crystal	space group	case	method	remark	top zone-centre optical mode [cm-1]	expt.
HfNiGe	F-43m	biaxially strained by +2% in the (001) plane	GGA-PBEsol	without LO-TO splitting	238	-
BN	P-6m2	+3% biaxial strain in the (0001) plane	GFN1-xTB (tight binding)	without LO-TO splitting	1086	unstrained BN (hexagonal, AA' stacking, P63/mmc): highest zone-centre phonon = 1367 cm⁻¹ (infrared spectroscopy)